Calculated properties

At the DFT (PBEsol) level, Hf4Sn2CN (space group P-3m1) shows a volume of 16.6 Å³ per atom.
At the GW (G₀W₀@PBE) level, lanthanum scandate (space group P3m1) shows a theoretical smallest direct gap of 5.677 eV. Measurements on LaScO3 (Pnma) find a band gap of 6.0 eV (onset of optical conductivity).
According to DFT (PBE), rock-salt indium arsenide (space group Fm-3m) has a volume of 23.8 Å³ per atom. In experiments on InAs (F-43m), the volume is 27.79 Å³/atom (diffraction).
At the DFT (PBE) level, Cd4SnS3Te2 (space group I4mm) (under an applied pressure of 1 GPa) shows a volume of 24.7 Å³ per atom.
According to DFT (PBEsol), GeBi2S2Te2 (space group Imm2) has a volume of 29.0 Å³ per atom.
At the PET-MAD-S 1.6 (machine-learned potential) level, ZrSi5N8 (space group I-4) (remark: without LO-TO splitting) shows a highest phonon wavenumber at q = 0 (without LO–TO splitting) of 991 1/cm.
According to DFT (PBEsol), MoTaW2 (space group P4/mmm) has a volume of 16.0 Å³ per atom.
At the PET-OMAD-S (machine-learned potential) level, Ag3Cu3In2 (space group Pm) shows a Hill shear modulus of 27.58 GPa and a Young's modulus E in the Hill approximation of 76.09 GPa.
At the r2SCAN meta-GGA level, yttrium monosulfide (space group Fm-3m) (lattice fixed to that of LaS) shows a D(E) averaged from about 0.2 eV below to about 0.2 eV above EF of 0.539 states/eV per atom and an average Fermi velocity of 7.605 10⁵ m/s.
According to DFT-LDA, Zr5C3Si2 (space group R-3m) has a formation enthalpy of -0.88 eV per atom.
At the DFT (PBEsol) level, ZrRuGe2Si2 (space group C2) shows a lattice parameter a of 4.821 Å, a lattice parameter b of 8.370 Å, a unit-cell edge length c of 5.082 Å, a ρ of 7.226 g/cm^3, a mean NN distance of 2.630 Å and a conventional unit-cell parameter β of 118.1 degrees.
At the DFT (PBEsol) level, TaNbW2 (space group P2/m) (-3% uniaxial strain along [100]) shows a lattice parameter a of 2.696 Å, a lattice parameter b of 4.581 Å, a unit-cell edge length c of 5.357 Å, a ρ of 16.33 g/cm^3, a mean NN distance of 2.696 Å and a shortest Ta–neighbor distance in the first coordination shell of 2.696 Å.
According to DFT (PBE), InGa3Al2N6 (space group P-4m2) (-0.75% (110) biaxial strain) has a frequency of the lowest Γ-point optical mode (negative values denote imaginary frequencies) of 92.17 1/cm.
According to DFT (PBE), In6AlAs4Sb3 (space group R3m) (+2% biaxial (0001) strain at constant perpendicular cell length) has a mean NN distance of 2.723 Å, a shortest As–neighbor distance in the first coordination shell of 2.690 Å and a maximum first-shell bond length around arsenic of 2.763 Å.
According to DFT (PBEsol), rhombohedral BiFeO3 (space group R3c) (at 3 GPa) has a magnetization M of 0.00 μ_B/atom. Measurements on BiFeO3 (perovskite) find a saturation moment per atom of 0.01 μB (in a saturating field, 5 K, weak ferromagnetism of canted antiferromagnet, epitaxial film, SQUID magnetometry).
According to DFT (PBEsol), Mo3CrN4 (space group C2/m) (at 5 GPa) has a D(E) averaged from about 0.4 eV below to about 0.4 eV above EF of 0.532 states/eV per atom and a maximum spin magnetic moment on a single atom of 0.870 μ_B.